DFT results

(10-17)-oriented CsLaSe2 surface (space group No. 166) by r2SCAN+rVV10 -> surface energy 0.46 J/m2
H3C–Si(NH)–O–Si(O)–H dimers at +1.5% strain by DFT-PBE -> strain and crowding energy 1.52 eV per dimer, ionisation energy 4.26 eV
BaSrPdAl (space group P3m1) by DFT-r2SCAN -> energy of formation -0.45 eV/atom
TiN on 2.8 nm HfO2 and 0.7 nm SiO2, oxygen plane with 3 vacant, contact plane with 4 vacant, second plane with 4 C by DFT-PBE -> work of separation 9.09 J/m²
beta-Mn-type Pd3Ag2S by DFT-HSE06 -> computed band gap 0.00 eV; vs observed: Pd3Ag2S (phase not stated): band gap 0 eV (a metal, no gap)
(100)-oriented NdLuNi2C4 surface (space group No. 38) by PET-MAD, on a structure that it relaxed and DFT didn't -> adsorption energy of C by a learned potential, which relaxed the structure 1.95 eV
10^20.46 cm⁻³ Nb-doped WSe2 from growth at 1100 °C and anion share 0.85 by our DFT code (r2SCAN) -> log10 of the holes per cm³ 20.46, acceptor level 0.0823 eV, log10 of the solubility per cm³ 20.96, supersaturation -0.324 eV
CaDySi (space group No. 62) by DFT-r2SCAN -> density 4.76 g/cm³, energy above competing phases 108 meV/atom, states at Fermi level 0.50 per eV per atom
LaTeI (space group No. 59) by rev-vdW-DF2 -> net moment 0.00 μB/atom
(2-1-16)-oriented AgTi2TaS6 surface (space group No. 148) by r2SCAN+rVV10 -> surface energy 0.49 J/m2
lead molybdenum sulfide Chevrel phase, compare: mixture by DFT-PBEsol -> volume in PBEsol 18.17 Å³ per atom, formation energy in PBEsol -0.755 eV per atom, largest moment on an atom in PBEsol 0.00 μB; vs observed: volume 18.63 Å³/atom (diffraction)
NaMoSbO6 (space group No. 173) by r2SCAN+U -> density 4.24 g/cm³
ZnTe–MgTe alloy (3% MgTe) doped with Na to 10^18.3 cm⁻³, grown at 800 °C, anion share 0.55 and a hydrogen partial pressure of 10^0 bar, with a post-growth anneal at 450 °C by VASP (PBEsol) -> log10 of the holes per cm³ 18.39, log10 of the compensating charge per cm³ 17.07, log10 of the solubility per cm³ 18.67, supersaturation -0.0900 eV
(100)-oriented Y4ON3 surface (space group No. 221) by r2SCAN+rVV10 -> surface energy 1.38 J/m2
Au impurity in Rh at 750 °C and +1.5 GPa by VASP (PBE) (remark: positive pressure is hydrostatic tension) -> exchange barrier 1.12 eV, attempt frequency 2.63 THz, activation energy of the solute's diffusion 3.22 eV, log10 of the solute's D in cm²/s -17.33
Si: the Si(001) surface with 3 O added, structure b0fbe0 by our DFT code (PBEsol) -> energy from the start 0.80 eV
AlAs, doped with 10^19.5 cm⁻³ Be, grown at 550 °C with anion share 0.8 by VASP (PBEsol) -> log10 of the holes per cm³ 19.50, acceptor level 0.0578 eV, supersaturation -0.0122 eV
(102)-oriented B4AsP3 surface (space group No. 121) by DFT-r2SCAN -> ionization energy 5.65 eV
Ru: the Ru(0001) surface with 1 F and 2 Ru added, structure 92f9d5 by our DFT code (PBEsol) -> energy from the start -0.70 eV
dithulium trisulfide (space group No. 62) by DFT-r2SCAN -> energy of formation -2.38 eV/atom
CdI (space group No. 12) by r2SCAN+D4 -> density 5.08 g/cm³, energy above competing phases 55 meV/atom
CsPaO3 (space group No. 221) by DFT-HSE06 -> computed band gap 4.77 eV
(210)-oriented NbFeP surface (space group No. 62) by learned potential, on a structure that it relaxed and DFT didn't -> adsorption energy of N by a learned potential, which relaxed the structure -0.79 eV
PbBiReO7 (space group P-3) by r2SCAN+rVV10 -> density 7.06 g/cm³, energy above competing phases 59 meV/atom, cohesive energy 4.78 eV/atom
SmVO4 (space group I41/a) by DFT-HSE06 (remark: 4f levels left out) -> computed least direct gap 4.55 eV
Si-face 3C-SiC(111) terminated with 2/3 ML CN and 1/3 ML Sb under −1.5% strain by DFT-PBEsol (remark: counted from the hydrogen-terminated face) -> added surface stress -5.44 N/m
tetrapalladium sulfide (space group No. 114) by DFT-r2SCAN -> net moment 0.00 μB/atom
ScNi2Si2 (space group I4/mmm) by DFT-r2SCAN -> volume 13.7 Å³/atom
(110)-oriented SrRh2B2 surface (space group No. 70) by DFT-r2SCAN -> work function 3.96 eV
Be-ZIF (2-Cl, 4-N, 5-N) by PBE perturbation theory with r2SCAN-D4 force constants -> static permittivity 2.07
hafnium(IV) telluride (space group No. 186) by r2SCAN+rVV10 -> density 7.66 g/cm³, energy above competing phases 7 meV/atom, cohesive energy 4.87 eV/atom, states at Fermi level 0.14 per eV per atom
Hg3In3As4Se2 (space group No. 115) by DFT-PBE -> density 6.50 g/cm³, energy above competing phases 74 meV/atom, cohesive energy 2.19 eV/atom, states at Fermi level 0.27 per eV per atom